1. Ruddlesden-Popper Ba2ZrO4 (001) (I4/mmm), d_slab = 6.7 Å: PBEsol valence band maximum below the vacuum level 3.79 eV
2. CuGaO2 (Pna21), neutral O vacancy (site 1 of 2), 32-atom cell: PBEsol mean outward NN displacement Δr around the defect -0.250 angstrom, largest displacement of a host atom 0.933 angstrom
3. Ge3Si5 (Pm), point defect P_{Si} (site 1 of 5), site fraction 1/20: r2SCAN calculated widest gap in the density of states around EF 0.707 eV, calculated E_LUMO − E_HOMO 0.000 eV
4. W3MoS4Se4 (Pm): rev-vdW-DF2 volume per atom 19.3 Å³/atom
5. hafnium zirconium oxide (HfZrO4) (I-4m2), point defect Sc_{Hf}, site fraction 1/5: PBE calculated widest gap in the density of states around EF 4.037 eV, calculated E_LUMO − E_HOMO 0.000 eV
6. ScAlAs2 (R-3m), Ge substituting for Al, 1 in 7: vdW-DF electronic density of states near the Fermi level (within about 0.4 eV) 0.207 states/eV per atom
7. hexagonal Y2O3 (0001) (P-3m1), d_slab = 17.3 Å: LDA electron affinity 2.47 eV [expt.: Y2O3 (Ia-3): electron affinity 1.84 eV]
8. hafnium zirconium sulfide (HfZrS4) (C2/m), point defect Bi_{Hf}, site fraction 1/6: LDA calculated widest gap in the density of states around EF 0.674 eV, calculated E_LUMO − E_HOMO 0.000 eV
9. PdNi2 (P-3m1), (10-10) surface, 6.9 Å film: r2SCAN electronic density of states near the Fermi level (within about 0.2 eV) 1.054 states/eV per atom, near-EF spin polarization -69.85 %, maximum local spin moment 0.939 μB
10. indium arsenide (InAs), (110) slab, t ≈ 9 Å, outermost As atoms replaced with Sb: PBE electron affinity 3.80 eV
11. SnSiC2 (P-4m2): MACE-MPA-0 (machine-learned potential) volume per atom 13.3 Å³/atom
12. BiSbSeTe2 (R3m), As substituting for Se, 1 in 7: PET-OMAD-S (machine-learned potential) (remark: doubtful: it includes the strain energy of another functional's geometry) energy of substitution 0.99 eV
13. GeS2 (P42/nmc): PBE+D3(BJ) volume per atom 22.0 Å³/atom [expt.: GeS2 (I-42d): volume 22.88 Å³/atom (diffraction)]
14. monoclinic GaAlO3 (C2/m), (100) surface, 11.5 Å film: SevenNet-l3i5 (machine-learned potential) γ_surf 0.65 J/m2
15. tantalum niobium nitride (TaNb2N3) (Amm2): rev-vdW-DF2 (remark: doubtful: it includes the strain energy of another functional's geometry) E_f -1.44 eV per atom
16. Zn3SO2 (110) (Cmc21), d_slab = 15.5 Å: PBE γ_surf 0.52 J/m2